Calculated properties

Calculations on Cd1 Fe4 Mn2 Pb1 (R-3m) with PBE yield a crystallographic density Dx of 9.400 g/cc, a ⟨dNN⟩ of 2.626 Å, a cell length a of 4.325 Å, a cell length c of 21.36 Å and an average nearest-neighbor distance at the 8-coordinate Pb site of 2.683 Å.
With PBEsol, we obtain for C1 Si3 (P3m1) (at 3 GPa) a volumetric change of -3.277 %.
Calculations on Cs1 Cu1 I3 (P63/mmc) (using the CsMnI3 cell parameters) with PBE yield a N(E) within ~0.2 eV of EF of 1.049 states/eV per atom and a largest local spin magnetic moment μ_spin of 0.222 μ_B.
Calculations on an isolated sheet of Ga1 P1 (using the InP cell parameters) with PBEsol yield a ⟨dNN⟩ of 2.463 Å, a vertical height h between the lowest and highest atoms of 2.354 Å and an average nearest-neighbor distance at the 4-coordinate Ga site of 2.463 Å.
Calculations on Ru2 Ta1 Ti1 (P4/mmm) with PBE yield a N(E) within ~0.2 eV of EF of 0.769 states/eV per atom and an average vF of 3.465 10⁵ m/s.
With PBEsol, we obtain for Cr1 Cu1 S2 (R3m) (under biaxial strain of +1% in the (0001) plane) a V/N of 15.9 Å³/atom. Experimentally, unstrained Cr1 Cu1 S2 (R3m) has a volume of 16.20 Å³/atom (4 K, diffraction).
Calculations on Br3 Cl3 Cr1 Fe1 (R3) with r2SCAN+rVV10 yield a largest local spin magnetic moment μ_spin of 3.920 μ_B.
Calculations on Bi1 Na2 O6 Sb1 (R3) (under biaxial strain of -1% in the (0001) plane) with HSE06@PBE yield a computed Eg of 3.06 eV.
With PET-OMat-S (machine-learned potential), we obtain for ordered Mg0.5Zn0.5O (Pmn21) (+3% [010] uniaxial strain) an elastic strain energy of 2.507 meV/atom and a uniaxial stress σ (positive in tension) of 2.328 GPa.
With PET-MAD-S 1.6 (machine-learned potential), we obtain for Ga3 N1 P2 (P3m1) a single-crystal elastic constant C44 of 53.86 GPa, an isotropic Poisson ratio (VRH) of 0.258, a Vickers hardness HV from an empirical formula of 8.781 GPa, a longitudinal wave velocity of the polycrystalline aggregate of 6.225 km s⁻¹, an aggregate shear-wave velocity VS of 3.555 km s⁻¹ and a Debye temperature from elastic wave velocities of 456.1 K.
With PBE, we obtain for SiGe (Pmma) (at 3 GPa) a computed Eg of 0.34 eV. In the lab, Si0.5Ge0.5 (alloy, amorphous) shows an optical gap of 1.43 eV (film, hydrogenated a-Si,Ge:H, about 50 at.% Ge, magnetron sputtered, Tauc plot).
Calculations on Cu1 La1 O4 Sr1 (Cmmm) (under biaxial strain of -1.6% in the (001) plane) with r2SCAN yield a cell length a of 5.332 Å, a cell length b of 12.40 Å, a cell length c of 5.487 Å, a crystallographic density Dx of 6.484 g/cc, a ⟨dNN⟩ of 2.093 Å and a d_min(La–first shell) of 2.323 Å.